Simulation summary

## Zr3GeN2 (P63/mmc)
HSE12s results
average DOS within approximately ±0.4 eV of the Fermi level: 0.288 states/eV per atom

## tetragonal Ag1 La1 Ni1 Si2 (P4/nmm, no. 129), Va(Ni)⁰, 30-atom cell
r2SCAN+rVV10 results
average DOS within approximately ±0.4 eV of the Fermi level: 0.386 states/eV per atom

## V5S8 (C2/m)
HSEsol results
average DOS within approximately ±0.4 eV of the Fermi level: 0.129 states/eV per atom
spin polarization around the Fermi energy: -17.58 %
maximum site-projected spin moment: 1.888 μB
observed: ordered moment = 1.5 μB (for V, neutron diffraction)

## orthorhombic Au1 Ge3 Sr2 (Fmmm, no. 69), Ag(Au), 1 in 4
r2SCAN+SOC results
average DOS within approximately ±0.4 eV of the Fermi level: 0.213 states/eV per atom

## tetragonal Eu1 P2 Ru2 (I4/mmm, no. 139)
HSE results
average DOS within approximately ±0.4 eV of the Fermi level: 0.277 states/eV per atom
spin polarization around the Fermi energy: 18.38 %
maximum site-projected spin moment: 6.898 μB

## tetragonal Ga1 Mg6 Sn1 (P4/mmm, no. 123), Al(Sn), 1 in 8
LDA results
average DOS within approximately ±0.4 eV of the Fermi level: 0.338 states/eV per atom

## tetragonal Au1 F4 Sr1 (I4/mcm, no. 140)
GGA-PBEsol results
average DOS within approximately ±0.4 eV of the Fermi level: 0.441 states/eV per atom

## S2 Se2 Sn1 W1, Te(Se) (2-fold site) in a sheet, 12.5% Te
r²SCAN results
remark: doubtful
average DOS within approximately ±0.4 eV of the Fermi level: 0.344 states/eV per atom

## hexagonal Al5 W1 (P6₃22, no. 182)
WC results
average DOS within approximately ±0.4 eV of the Fermi level: 0.176 states/eV per atom

## tetragonal Cu1 Fe1 Pd2 (P4/mmm, no. 123), Oᵢ⁰, 32-atom cell
r²SCAN results
average DOS within approximately ±0.4 eV of the Fermi level: 0.581 states/eV per atom
spin polarization around the Fermi energy: -53.04 %
M_tot per cell: 30.4 μB
maximum site-projected spin moment: 3.353 μB

## monoclinic Hf2 N3 Zr2 (Cm, no. 8), S(N) (site 3 of 6), 1 in 18
HSE results
average DOS within approximately ±0.4 eV of the Fermi level: 0.356 states/eV per atom

## trigonal Cd1 Se12 Ta5 (P31m, no. 157), far pair
HSE06+D3(BJ) results
average DOS within approximately ±0.4 eV of the Fermi level: 0.395 states/eV per atom

## Ta5WAl2C4 (P-3m1)
vdW-DF-cx results
average DOS within approximately ±0.4 eV of the Fermi level: 0.311 states/eV per atom

## HfSnS2Te2 (Cm), As substituting for Te (site 3 of 3), 1 in 12
HSE results
remark: doubtful: the average over energy may be far from the value at the Fermi level itself, and can even change the other way
average DOS within approximately ±0.4 eV of the Fermi level: 0.208 states/eV per atom

## monoclinic Pd2 Pt5 Sc1 (C2/m, no. 12), Au(Pt) (next to 8 Pt and 4 Sc), 1 in 20
LDA results
average DOS within approximately ±0.4 eV of the Fermi level: 0.945 states/eV per atom

## monoclinic Ag1 Fe2 S3 (P2₁/c, no. 14)
HSE results
average DOS within approximately ±0.4 eV of the Fermi level: 0.272 states/eV per atom
spin polarization around the Fermi energy: 75.16 %
maximum site-projected spin moment: 2.901 μB